formula; symmetry; case; method; remark; result; measured
Sb2Se3; Pnma; 2D form, 2 layers; HSEsol; -; calculated smallest direct gap 1.326 eV; bulk Sb2Se3 (Pnma): smallest direct gap 1.22 eV
vacancy-ordered double perovskite Rb2TeCl6; -; (111) surface plane, 6.1 Å film; r2SCAN; -; ionization potential 6.40 eV; -
MnTe; P63/mmc; -; PET-OMat-S (machine-learned potential); not the ground state; volume 23.3 Å³ per atom; volume 25.25 Å³/atom (diffraction)
CaIrO3-type MgGeO3; -; -; PBEsol+D3(BJ); -; "calculated widest gap near the Fermi level 2.629 eV; calculated gap between filled and empty levels 2.629 eV"; MgGeO3 (Pbca): optical gap 5.68 eV (polycrystal, 295 K, diffuse reflectance)
CaY2Te2Se2; P2/m; As substituting for Se, 1 in 8; PBE; doubtful: it includes the strain energy of another functional's geometry; substitution energy 2.44 eV; -
PbS; -; (001) film, about 12 Å thick, with Cd for the outermost Pb; rev-vdW-DF2; -; electron affinity 4.77 eV; -
ZnSnO3; C2/m; -; PBEsol; doubtful; hole mass (harmonic mean over directions) 1.620 m_e; -
Sn3TeSe5; -; 2D form; revPBE; doubtful; electron affinity 5.23 eV; -
Si5C; P3m1; -; PET-OMAD-S (machine-learned potential); -; volume 16.5 Å³ per atom; -
tetragonal ZrO2; -; (100) surface plane, 3.6 Å film; RPBE; -; electron affinity 2.23 eV; ZrO2 (phase not stated): electron affinity 2.5 eV
W5Mo; Cmmm; -; PET-OMat-S (machine-learned potential); -; energy of formation 0.00 eV per atom; -
SnGeSi; Ima2; (100) surface plane, 6.2 Å film, hydrogen-capped; PBEsol; -; ionization potential 4.61 eV; -
K2Se3; Cc; neutral vacant Se site (VSe) (5-fold site), 30-atom cell, K-rich; LDA; -; defect formation energy -0.34 eV; -
CoAl2; P-3m1; -; PBE; -; "density of states within about 0.4 eV of the Fermi level 0.628 states/eV per atom; spin polarisation near the Fermi level -18.87 %; largest spin moment on one atom 0.602 μB"; -
Ga2CS; P3m1; neutral vacant Ga site (VGa) (3-fold site), under +2% of biaxial strain in the (0001) plane (on the ordered crystal's own axes), 36-atom cell; HSE06+D3(BJ); -; "calculated gap between filled and empty levels 1.262 eV; largest spin moment on one atom 0.139 μB"; -
PTeAsSe2; Cm; -; PBE+D3(BJ); -; mean spacing of the layers 6.608 Å; -
ScAlBr6; R-3; -; PW91; -; hole mass (harmonic mean over directions) 0.600 m_e; -
NaBiSSe; R3m; (11-20) surface plane, 8.2 Å film; PBEsol; -; electron affinity 3.18 eV; -
B20 CoGe; -; -; r2SCAN0; -; calculated band gap 0.00 eV; band gap 0 eV (metallic, no gap)
LiCoO2; P4/mmm; -; WC; -; "density of states within about 0.2 eV of the Fermi level 0.636 states/eV per atom; mean Fermi velocity 3.130 10⁵ m/s; spin polarisation near the Fermi level -50.99 %; largest spin moment on one atom 1.914 μB"; -
HfTaN2; P-6m2; -; r2SCAN; -; "lattice constant a 3.028 Å; lattice constant c 5.556 Å"; -
WMoS2Se2; Cm; -; PBE+D3(BJ); -; "lattice constant a 12.57 Å; lattice constant b 3.219 Å; lattice constant c 11.14 Å; density 7.481 g/cm³; mean distance to the nearest neighbour 2.443 Å; β of the conventional cell 98.64 °"; -
ordered AlP0.5Sb0.5; R3m; (11-20) surface plane, 8.2 Å film; rSCAN; -; calculated smallest direct gap 1.426 eV; -
CaCuH3; Pm-3m; Co atom occupying a Cu lattice site (CoCu), 1 in 8; MACE-MPA-0 (machine-learned potential); -; substitution energy -1.04 eV; -
Hf4Al2CN; P-3m1; (11-20) surface plane, 4.8 Å film; PBEsol; -; density of states within about 0.2 eV of the Fermi level 0.711 states/eV per atom; -
TaSi2; I4/mmm; (001) surface plane, 8.2 Å film; revPBE; doubtful: it includes the strain energy of another functional's geometry; surface energy 1.90 J/m²; -
Ge5SiN8; Pm; neutral N vacancy (site 6 of 8), 28-atom cell, from the pure elements; LAK; doubtful: it includes the strain energy of another functional's geometry; defect formation energy 2.94 eV; -
GeSi2N4; Cc; neutral Si vacancy (site 1 of 2), 28-atom cell; PBE; -; "mean outward shift of the defect site's first shell of neighbours 0.185 Å; largest shift of a host atom 0.278 Å"; -
L10 MnGa; P4/mmm; (110) surface plane, 3.8 Å film; PBE; -; work function 4.37 eV; -
ZnPTe3; C2/m; sheet, 1 layer; HSE06; -; ionization potential 5.29 eV; -
NiCu2Al; F-43m; neutral vacant Cu site (VCu) (next to 4 Cu and 4 Ni), 32-atom cell, from the pure elements; SevenNet-l3i5 (machine-learned potential); -; defect formation energy 0.90 eV; -
FeCo3B2; Fmm2; -; PBE; -; "lattice constant a 4.221 Å; lattice constant b 7.140 Å; lattice constant c 7.020 Å"; -